Calculated properties

When the (100) face of WPt₅ in Cmmm, no. 65 (film thickness 7.8 Å) is calculated with PET-OMat-S (machine-learned potential), the surface energy is 2.07 J/m2. We ran PBEsol+SOC on Cl substituting for S (next to 1 Cr and 2 In) in a sheet of InCrS3 (1 in 12) and found that its net spin moment of the cell is 13 μB, its largest spin moment on one atom is 3.383 μB and its largest orbital moment on one atom, in size is 0.025 μB. When Ba7Tl12Zn2S14 in P1 (close pair) is calculated with HISS, the theoretical widest gap near the Fermi level is 2.269 eV and the theoretical gap between filled and empty levels is 2.269 eV. When BaAs₂P in C2/m, no. 12 is calculated with SCAN+rVV10, the hole mass (harmonic mean over directions) is 0.560 m_e. When the (110) surface of Ta3Mo3C4 in P4mm (6.6 Å film) is calculated with r2SCAN+SOC, the theoretical band gap is 0.00 eV. We ran r2SCAN on the neutral Cs vacancy (V_Cs) in cesium tetrabromogallate (CsGaBr₄) in Pnma, no. 62 (24-atom supercell, referenced to the pure elements) (remark: doubtful: it includes the strain energy of another functional's geometry) and found that its formation energy is 5.73 eV. We ran LDA on a (110) film of Co2Pt2NiAl (about 8 Å thick) and found that its work function is 5.07 eV. We ran PET-MAD-S 1.6 (machine-learned potential) on neutral As on the In site (As_In) (site 1 of 5) in In₅AlAs₄Sb₂ in P1, no. 1 (24-atom supercell, referenced to the pure elements) and found that its formation energy is 1.81 eV. We ran r2SCAN-L on La₄Ni₃Pb₄ in R3, no. 146 and found that its density of states within about 0.4 eV of the Fermi level is 0.745 states/eV per atom. We ran HSE06 on the neutral O vacancy (V_O) in Ra₂CuPoO₆ in Fm-3m, no. 225 (40 atoms/cell) and found that its density of states within about 0.4 eV of the Fermi level is 0.151 states/eV per atom. When the (110) face of VCrFe₂ in F-43m, no. 216 (film thickness 4.0 Å) is calculated with AM05 (remark: doubtful: it includes the strain energy of another functional's geometry), the surface energy is 3.14 J/m2. We ran HSE06 on a neutral native N interstitial (Nᵢ) in Hf₂ZrNbN₄ in I-4m2, no. 119 (32 atoms/cell) and found that its density of states within about 0.4 eV of the Fermi level is 0.274 states/eV per atom. When the neutral Sr vacancy (V_Sr) in Sr₂Au₄GaAl₃ in P-4m2, no. 115 (30-atom supercell, referenced to the pure elements) is calculated with PBEsol, the formation energy is 3.42 eV. When neutral Sn on the S site (Sn_S) (site 3 of 7) in Pb₄Sn₃S₇ in Imm2, no. 44 (28 atoms/cell) is calculated with r2SCAN, the mean outward shift of the defect site's first shell of neighbours is 0.044 Å and the largest shift of a host atom is 0.282 Å. We ran r2SCAN on copper(II) metavanadate (CuV₂O₆) in P-1, no. 2 and found that its largest spin moment on one atom is 0.646 μB. Experimentally, it has an ordered moment of 0.72 μB (for Cu, assuming one of two possible magnetic structures, extrapolated to 0 K, by neutron diffraction, on a powder). When Ti4Nb2Mo in P-1 is calculated with HSE06, the theoretical band gap is 0.00 eV.